Simulation summary

[r²SCAN] rhombohedral Ag1 S2 Sc1 [R3m]: density = 4.32 g/cm³, energy above competing phases = -7 meV/atom, cohesive energy = 4.63 eV/atom
[GGA-PBE] orthorhombic Al1 Li1 S2 [Ibam]: net moment = 0.0 μB/atom
[GGA-PBE] orthorhombic B4 W1 Y1 [Cmmm]: volume = 11 Å³/atom
[r²SCAN] orthorhombic Ge1 Mn1 Rh1 [Pnma]: bulk modulus = 134 GPa
[r²SCAN] MAB phase Mn2AlB2 [Cmmm]: largest atomic moment = 2.39 μB, magnetisation = 0.00 T, size of the spin polarisation at Fermi level = 0.0 %, lead of parallel spins over the best other order = -126 meV per magnetic atom; vs measured: ordered moment 0.71 μB (for Mn, 1.6 K, neutron powder diffraction)
[r²SCAN] rhombohedral Co2 Zr1 [R-3m]: largest atomic moment = 1.64 μB, magnetisation = 0.62 T, size of the spin polarisation at Fermi level = 19 %, lead of parallel spins over the best other order = 23 meV per magnetic atom
[r²SCAN] orthorhombic Mn4 Nb2 Si5 [Ibam]: largest atomic moment = 2.62 μB, magnetisation = 0.00 T, size of the spin polarisation at Fermi level = 0.0 %, lead of parallel spins over the best other order = -48 meV per magnetic atom
[GGA-PBE] cubic H4 Si1 [I-43m]: energy of formation = 0.0 eV/atom
[r2SCAN+rVV10] Cs2KSmCl6 [Fm-3m]: volume = 35 Å³/atom
[r2SCAN+U] TlMnPO4 [Pna21]: density = 5.41 g/cm³, energy above competing phases = -5 meV/atom
[GGA-PBE] tetragonal B4 Os4 Pb1 [P4_2/n]: density = 14.36 g/cm³, cohesive energy = 6.77 eV/atom, states at Fermi level = 0.49 per eV per atom
[GGA-PBE] BaTaS3 [P63/mmc]: net moment = 0.0 μB/atom